At the rev-vdW-DF2 level, intermetallic IrAl₃ [P6₃/mmc] shows a volume of 15.5 Å3/atom. Experimentally, WC (P-6m2) has a volume of 10.38 Å³/atom (300 K, diffraction). At the rev-vdW-DF2 level, hexagonal WC [P6̄m2] shows a volume of 10.5 Å3/atom. In experiments on CoB (Pnma), the volume is 7.86 Å³/atom (diffraction). According to rev-vdW-DF2, CoB [Pnma] has a volume of 7.7 Å3/atom. Experimentally, IrF6 (Pnma) has a volume of 14.22 Å³/atom (diffraction). According to rev-vdW-DF2, orthorhombic IrF₆ (remark: open d shells are described poorly without a U) has a volume of 14.8 Å3/atom. In experiments on Nb12O29 (C2/m), the volume is 13.96 Å³/atom (diffraction). At the rev-vdW-DF2 level, monoclinic Nb₁₂O₂₉ (remark: has imaginary modes; open d shells are described poorly without a U) shows a volume of 14.2 Å3/atom. Measurements on Ni31Si12 (P321) find a volume of 11.01 Å³/atom (diffraction). According to rev-vdW-DF2, γ-Ni₃₁Si₁₂ has a volume of 10.9 Å3/atom. When NiAl (Pm-3m) is measured, the volume is 11.96 Å³/atom (diffraction). According to DFT (PBEsol), intermetallic NiAl [Pm3̄m] (CsCl prototype) has a volume of 11.7 Å3/atom. At the rev-vdW-DF2 level, intermetallic Hf₂Zn [I4/mmm] shows a volume of 19.5 Å3/atom. According to rev-vdW-DF2, the titanium phosphide Ti₂P [P6̄2m] has a volume of 14.6 Å3/atom. When Co3B (Pnma) is measured, the volume is 9.54 Å³/atom (diffraction). At the rev-vdW-DF2 level, Co3B [Pnma] shows a volume of 9.2 Å3/atom. In experiments on VO2 (P42/mnm), the volume is 9.77 Å³/atom (diffraction). According to rev-vdW-DF2, rutile VO₂ [P4₂/mnm] (remark: has imaginary modes; open d shells are described poorly without a U) has a volume of 9.8 Å3/atom. Measurements on TiC (Fm-3m) find a volume of 10.13 Å³/atom (diffraction). According to rev-vdW-DF2, rock-salt TiC [Fm-3m] has a volume of 10.1 Å3/atom. At the RPBE level, Ru [P6₃/mmc] shows a volume of 14.0 Å3/atom. Measurements on SiP2 (Pa-3) find a volume of 15.28 Å³/atom (diffraction). According to rev-vdW-DF2, pyrite-type SiP₂ [Pa3̄] has a volume of 15.8 Å3/atom. In experiments on RhF5 (P21/c), the volume is 13.83 Å³/atom (diffraction). According to rev-vdW-DF2, the rhodium fluoride RhF₅ [P2₁/c] (remark: open d shells are described poorly without a U) has a volume of 13.6 Å3/atom. According to rev-vdW-DF2, MoO₂I₂ [C2/c] (remark: has imaginary modes) has a volume of 24.9 Å3/atom. In experiments on NbBr4 (C2/m), the volume is 28.93 Å³/atom (298 K, diffraction). According to rev-vdW-DF2, NbBr4 [C2/m] has a volume of 29.2 Å3/atom. At the rev-vdW-DF2 level, intermetallic Zr₅Al₃ [I4/mcm] shows a volume of 20.4 Å3/atom. In experiments on Zr5Si3 (P63/mcm), the volume is 18.71 Å³/atom (diffraction). According to rev-vdW-DF2, Mn5Si3-type Zr5Si3 [P63/mcm] has a volume of 19.1 Å3/atom. At the rev-vdW-DF2 level, beta-PtI₂ shows a volume of 32.8 Å3/atom. Experiment gives Ti4O7 (P-1) a volume of 10.57 Å³/atom (diffraction). At the rev-vdW-DF2 level, Magnéli phase Ti₄O₇ (remark: open d shells are described poorly without a U) shows a volume of 10.6 Å3/atom. In the lab, Ag (Fm-3m) shows a volume of 17.05 Å³/atom (293 K, diffraction). At the DFT (r2SCAN) level, Ag [Fm-3m] shows a volume of 17.3 Å3/atom. At the rev-vdW-DF2 level, cubic Ti₂C shows a volume of 13.2 Å3/atom. Experiment gives Zr (P63/mmc) a volume of 23.28 Å³/atom (diffraction). At the rev-vdW-DF2 level, alpha-Zr shows a volume of 22.9 Å3/atom. In experiments on RuP4 (P-1), the volume is 15.44 Å³/atom (diffraction). At the rev-vdW-DF2 level, β-RuP4 [P-1] shows a volume of 15.7 Å3/atom. According to rev-vdW-DF2, MnP-type RuP (remark: has imaginary modes) has a volume of 13.5 Å3/atom. At the rev-vdW-DF2 level, MoOCl4 [P-1] (remark: has imaginary modes) shows a volume of 23.9 Å3/atom. At the rev-vdW-DF2 level, the titanium phosphide TiP₂ [Pnma] shows a volume of 14.2 Å3/atom. At the rev-vdW-DF2 level, intermetallic Zr₂Al₃ [Fdd2] shows a volume of 18.6 Å3/atom.